- Sn$_{2}$SiSe$_{6}$ (No. 148): DFT (LDA) (remark: without LO-TO splitting) highest-frequency Γ mode without LO–TO splitting 361 cm^-1
- HgSnN$_{2}$ (No. 122): PET-OMat-S (machine-learned potential) (remark: without LO-TO splitting) highest-frequency Γ mode without LO–TO splitting 627 cm^-1
- ordered In$_{0.75}$Ga$_{0.25}$As (No. 115), lattice fixed to that of In$_{3}$GaSb$_{4}$: DFT-PBEsol (remark: without LO-TO splitting) highest-frequency Γ mode without LO–TO splitting 189 cm^-1
- alpha-quartz silica: DFT-PBEsol (remark: without LO-TO splitting) highest-frequency Γ mode without LO–TO splitting 1140 cm^-1; vs observed: highest zone-centre phonon 1157 cm⁻¹ (1.5 K, infrared reflectivity fit)
- LiSrAs (No. 129), lattice fixed to that of LiSrP: HISS+SOC (remark: without LO-TO splitting) highest-frequency Γ mode without LO–TO splitting 429 cm^-1
- Ti$_{3}$ZnC (No. 221): PET-OMat-S (machine-learned potential) (remark: without LO-TO splitting) highest-frequency Γ mode without LO–TO splitting 698 cm^-1
- ordered Ga$_{0.5}$In$_{0.5}$As$_{0.5}$Sb$_{0.5}$ (No. 156), under biaxial strain of +0.75% in the (11-20) plane: DFT-PBEsol (remark: without LO-TO splitting) highest-frequency Γ mode without LO–TO splitting 245 cm^-1
- Ti5NbN6 (P-3m1): SevenNet-l3i5 (machine-learned potential) (remark: without LO-TO splitting) highest-frequency Γ mode without LO–TO splitting 630 cm^-1
- lanthanum copper oxysulfide (No. 129): MACE-MPA-0 (machine-learned potential) (remark: without LO-TO splitting) highest-frequency Γ mode without LO–TO splitting 446 cm^-1
- Ti6CN5 (R32): PET-OMat-S (machine-learned potential) (remark: without LO-TO splitting) highest-frequency Γ mode without LO–TO splitting 641 cm^-1
- ordered Hg$_{0.25}$Zn$_{0.75}$S$_{0.75}$Te$_{0.25}$ (No. 160), uniaxial [1-100] strain of +0.8%: DFT-PBEsol (remark: without LO-TO splitting) highest-frequency Γ mode without LO–TO splitting 320 cm^-1
- Ga$_{2}$AlP$_{2}$As (No. 8): DFT (LDA) (remark: without LO-TO splitting) highest-frequency Γ mode without LO–TO splitting 438 cm^-1
- Cs$_{2}$NaTaSe$_{4}$ (No. 121): DFT-r2SCAN (remark: without LO-TO splitting) highest-frequency Γ mode without LO–TO splitting 273 cm^-1
- ordered Mg$_{0.4}$Hg$_{0.2}$Zn$_{0.4}$Te (No. 160), under 0.5 GPa pressure: DFT-PBEsol (remark: without LO-TO splitting) highest-frequency Γ mode without LO–TO splitting 285 cm^-1
- CdAlAsS (No. 160): DFT-PBEsol (remark: without LO-TO splitting) highest-frequency Γ mode without LO–TO splitting 408 cm^-1
- SrBaO2 (I41/amd): DFT-r2SCAN (remark: without LO-TO splitting) highest-frequency Γ mode without LO–TO splitting 298 cm^-1
- PtNi (No. 166), under biaxial strain of -1% in the (11-20) plane: DFT-r2SCAN (remark: without LO-TO splitting) highest-frequency Γ mode without LO–TO splitting 244 cm^-1
- Tl$_{2}$Te$_{5}$ (No. 87): PET-OMAD-S (machine-learned potential) (remark: without LO-TO splitting) highest-frequency Γ mode without LO–TO splitting 149 cm^-1
- CaGeN (No. 129), ε = +3% along [001], all other strain components zero: DFT-HSE06 (remark: without LO-TO splitting) highest-frequency Γ mode without LO–TO splitting 713 cm^-1
- TiGeO$_{4}$ (No. 119), under biaxial strain of +2.4% in the (001) plane: DFT-PBEsol (remark: without LO-TO splitting) highest-frequency Γ mode without LO–TO splitting 682 cm^-1
- Ta$_{2}$PtPd (No. 65), under biaxial strain of +1% in the (001) plane: HSEsol (remark: without LO-TO splitting) highest-frequency Γ mode without LO–TO splitting 204 cm^-1
- Mo2SSe2Te (P3m1), on the lattice of Hf2SSe2Te: rVV10 (remark: without LO-TO splitting) highest-frequency Γ mode without LO–TO splitting 253 cm^-1
- Ti$_{5}$Ni$_{3}$ (No. 123): DFT-PBEsol (remark: without LO-TO splitting) highest-frequency Γ mode without LO–TO splitting 303 cm^-1
- B11 TiAu: HSE12 (remark: without LO-TO splitting) highest-frequency Γ mode without LO–TO splitting 314 cm^-1
- TaW$_{5}$Ti$_{2}$ (No. 139): DFT-PBEsol (remark: without LO-TO splitting) highest-frequency Γ mode without LO–TO splitting 288 cm^-1
- Co2GaGe (Fm-3m): DFT-PBEsol (remark: without LO-TO splitting) highest-frequency Γ mode without LO–TO splitting 221 cm^-1
- LiIrO2 (R-3m): r²SCAN+D3(BJ) (remark: without LO-TO splitting) highest-frequency Γ mode without LO–TO splitting 517 cm^-1
- V$_{4}$CoZn (No. 123): PET-OMat-S (machine-learned potential) (remark: without LO-TO splitting) highest-frequency Γ mode without LO–TO splitting 272 cm^-1
- TiAgAl$_{2}$ (No. 225): PET-OMat-S (machine-learned potential) (remark: without LO-TO splitting) highest-frequency Γ mode without LO–TO splitting 284 cm^-1
- TiGaSi (No. 63), under 9 GPa pressure: PET-OMat-S (machine-learned potential) (remark: without LO-TO splitting) highest-frequency Γ mode without LO–TO splitting 428 cm^-1
- PbHgTeSe (No. 8): DFT-r2SCAN (remark: without LO-TO splitting) highest-frequency Γ mode without LO–TO splitting 164 cm^-1
- ScMoN$_{3}$ (No. 40), (100)-plane biaxial strain: +4.5%, cell clamped out of plane: DFT-r2SCAN (remark: without LO-TO splitting) highest-frequency Γ mode without LO–TO splitting 889 cm^-1